First-principles data

Ge₂O₆Zr (P3̄1m) was studied in evGW0@PBEsol, where its calculated bandgap energy equals 5.84 eV. PbS₄Zn₃ (P4̄3m) was studied in TM, where its calculated bandgap energy equals 0.78 eV. Ba₂O₅Y₂ (C2/m) was studied in HSE06, where its calculated bandgap energy equals 4.38 eV. Within r2SCAN, ordered Hg₀.₆Zn₀.₄S (R3m) is found to have a calculated bandgap energy of 0.36 eV. Cu₂Se (dicopper selenide) (C2/m) was studied in HSE06+D3(BJ), where its calculated bandgap energy equals 0.00 eV. Experiment gives Cu2Se (phase not stated) a band gap of 1.4 eV (300 K, indirect). Co₂CrNi₂ (C2/m) was studied in mBEEF, where its calculated bandgap energy equals 0.00 eV. Within HSE03, N₄Sr₂TiZr (P4mm) is found to have a calculated bandgap energy of 1.79 eV. Cu4SnSiS6 (Cm) was studied in PBEsol, where its calculated bandgap energy equals 0.29 eV. Experimentally, Cu2Sn0.5Si0.5S3 (alloy, Cc) has a band gap of 1.4 eV. Within vdW-DF2, AsIn₄P₂Sb (P3m1) (under biaxial strain of -3% in the (0001) plane) is found to have a calculated bandgap energy of 0.00 eV. Within r2SCAN, LaAuIn2Si (Imm2) is found to have a calculated bandgap energy of 0.00 eV. Within PBEsol, BaGe₂Li₂Mg₂ (R3̄m) is found to have a calculated bandgap energy of 0.00 eV. Within PBEsol+SOC, CuF₅Rb₂ (P4/mmm) (remark: not the ground state) is found to have a calculated bandgap energy of 0.00 eV. CaAl2Ga2O7 (P-1) was studied in B1WC, where its calculated bandgap energy equals 4.89 eV. C₅Si₃Ta₂ (P3m1) (-2.25% [0001] uniaxial strain, lateral dimensions fixed) was studied in HSE06, where its calculated bandgap energy equals 0.00 eV. Within PBEsol, BNiRh₂Sc (P4/mmm) (under biaxial strain of +3% in the (110) plane) is found to have a calculated bandgap energy of 0.00 eV. Within r2SCAN, KLaTi2O6 (C2/m) is found to have a calculated bandgap energy of 3.98 eV. AlGa₃Ge₄Pt₄ (P4̄3m) ([001] axis strained uniaxially by -2%) was studied in PBEsol, where its calculated bandgap energy equals 0.00 eV. Within PBEsol, Sr2TiRuO6 (Fm-3m) is found to have a calculated bandgap energy of 0.00 eV. Within PBEsol+SOC, FeGa (Pm-3m) is found to have a calculated bandgap energy of 0.00 eV. HfTa2CN2 (I4mm) was studied in HSE12s+SOC, where its calculated bandgap energy equals 0.00 eV. Within PBEsol, NaS₂Sc (R3̄m) (in the unit cell of ScInS₂) is found to have a calculated bandgap energy of 1.41 eV. Within r2SCAN, Lu2Sc3AgSe8 (R3m) is found to have a calculated bandgap energy of 1.67 eV. Within HISS+SOC, TiTa2W (P4/mmm) (on the lattice of TiTa2Cr) is found to have a calculated bandgap energy of 0.00 eV. Within r2SCAN, HfLiSc₂ (P4/mmm) is found to have a calculated bandgap energy of 0.00 eV.